DFT results

r2SCAN run on Y-In-Ga compound Y5InGa2 [Fmmm, #69], Hg on the In site (Hg_{In}), 1 in 4 finished: lattice constant a = 10.92 Å, unit-cell parameter b = 10.92 Å, c = 14.43 Å, doped-site bond distance d_avg, averaged over the 10 nearest neighbours = 3.305 Å, atomic volume change ΔΩ/Ω_0 = -0.412 %
TASK run on MoReS2Se2 [Pm], sheet, 2 layers finished: density of states within about 0.2 eV of the Fermi energy = 0.494 states/eV per atom
r2SCAN run on YIn2SnSe4 (yttrium indium tin selenide) [P2/m, #10], neutral Se-on-Sn antisite (Se_{Sn}), 32-atom cell (remark: doubtful: the cell's symmetry or starting geometry may have kept it from a lower structure) finished: average outward displacement of the defect's nearest neighbors = 0.011 Å, maximum host-atom displacement Δr_max = 0.455 Å
r²SCAN+SOC run on V-Ni compound V3Ni [Pm-3n, #223], Ti on the vanadium site (Ti_{V}), 1 in 24 (remark: doubtful: it includes the strain energy of another functional's geometry) finished: energy of substitution = -0.1 eV
r2SCAN run on ordered In0.75Ga0.25P [I-42m, #121], neutral In interstitial (In_{i}), 32-atom cell finished: maximum host-atom displacement Δr_max = 2.264 Å
HSE06 run on alpha-CdP2, Ni on the Cd site (Ni_{Cd}), 1 in 8 finished: calculated widest band gap in the vicinity of the Fermi level = 0.889 eV, calculated energy separation between the highest filled and lowest empty states = 0.733 eV; vs measured: undoped CdP2 (phase not stated): band gap 1.93 eV (approximate)
MS-PBEl run on CaMg2AsSb [P3m1], (11-20) surface, 13.5 Å film finished: ionization potential (IP) = 4.3 eV
MACE-MPA-0 (machine-learned potential) run on BaLaTe2 (barium lanthanum telluride) [R-3m, #166] finished: lowest optical-branch frequency at the BZ center (negative for an imaginary mode) = 78.59 1/cm
r2SCAN run on KFeO2 (potassium iron oxide) [I-42d, #122], Co on the Fe site (Co_{Fe}), 1 in 8 finished: total magnetization of the cell = 1 Bohr magnetons, largest on-site spin moment = 3.659 Bohr magnetons
r2SCAN run on Ta2PtGe2 (tantalum platinum germanide) [C2/m, #12] finished: ρ_calc = 14.10 g/cm³, mean NN distance = 2.533 Å, lattice constant a = 10.80 Å, unit-cell parameter b = 3.578 Å, c = 9.840 Å, β angle of the conventional unit cell = 119.6 deg
r2SCAN run on LuF3 (lutetium fluoride) [Pm-3m, #221], neutral F vacancy (V_{F}), 32-atom cell finished: total magnetization of the cell = 1 Bohr magnetons
HSE06 run on Mg3Cd3S2Te4 [P1, #1], P on the S site (P_{S}) (next to 2 Cd and 2 Mg), 1 in 6 (remark: doubtful: it includes the strain energy of another functional's geometry) finished: energy of substitution = 2.6 eV
PBEsol run on V-Cr-Mn compound VCr2Mn [I4/mmm, #139], (1 0 0) surface, 4.0 Å film finished: WF = 4.7 eV
HSE06 run on In4TeS3 [Pm], neutral S vacancy (site 2 of 3), 32-atom cell, from the pure elements (remark: doubtful: it includes the strain energy of another functional's geometry) finished: defect formation energy = 2.5 eV
M08-HX run on ZnO2 (zinc oxide) [Pa-3, #205] finished: calculated widest band gap in the vicinity of the Fermi level = 8.119 eV, calculated energy separation between the highest filled and lowest empty states = 8.119 eV; vs measured: ZnO2 (Pa-3): band gap 4.6 eV (nanostructure, optical absorption)
PET-OMAD-S (machine-learned potential) run on Ca3MgIn [Cmcm], (001) surface, 8.2 Å film finished: E_surf = 0.5 J m⁻²